DFT results

GeSn2C2 (Imm2), at 1.5 GPa / DFT-LDA (remark: doubtful: the average over energy may be far from the value at the Fermi level itself, and can even change the other way) / density of states N(E) averaged over approximately EF ± 0.2 eV 0.302 states/eV per atom
rhombohedral Zn3InAlO6 (R3m, no. 160), +1% (0001) biaxial strain, out-of-plane dimension fixed / PET-OMat-S (machine-learned potential) / energy difference ΔE with respect to the unstrained lattice 2.420 meV per atom / mean biaxial stress (tension positive) 3.147 GPa
tetragonal NiF2 (P42/mnm, no. 136), in the unit cell of MnF2 / GGA-PBEsol / net magnetization 0.0 μB/atom
Pt / DFT-LDA / density of states N(E) averaged over approximately EF ± 0.2 eV 1.726 states/eV per atom / mean carrier speed at the Fermi energy 4.468 10⁵ m/s / G_VRH 66.36 GPa / VRH Young's modulus 185.9 GPa / single-crystal elastic constant C11 373.9 GPa / single-crystal elastic constant C12 280.8 GPa [observed: shear modulus = 60.8 GPa (293 K), Young's modulus = 168 GPa (293 K), C11 = 346.7 GPa (single crystal, 300 K), C12 = 251 GPa (fcc)]
cubic perovskite BaZrO3, ε_biax = -1.5% in the (001) plane / GW (G₀W₀@PBEsol) / calculated minimum vertical band gap 4.925 eV [observed: unstrained BaZrO3 (cubic perovskite, Pm-3m): smallest direct gap = 4.89 eV (UV-visible transmittance)]
monoclinic W2Hf2SeSTe6 (Pm, no. 6), in the unit cell of W2Mo2SeSTe6 / rev-vdW-DF2 / density of states N(E) averaged over approximately EF ± 0.4 eV 0.448 states/eV per atom
vacancy-ordered double perovskite Cs2SnI6 / HSEsol / calculated minimum vertical band gap 0.653 eV
Sb2O2ClBr, sheet / HSE06 hybrid DFT / electron affinity (EA) 4.6 eV